Experimentally, AgSbS2 (C2/c) has a volume of 23.17 Å³/atom (diffraction). According to MACE-MPA-0 (machine-learned potential), α-silver antimony sulfide [C2/c, #15] has a V/N of 24.7 Å³/atom. According to MACE-MPA-0 (machine-learned potential), Ge1 O6 Ti2 [C2, #5] has a V/N of 18.2 Å³/atom.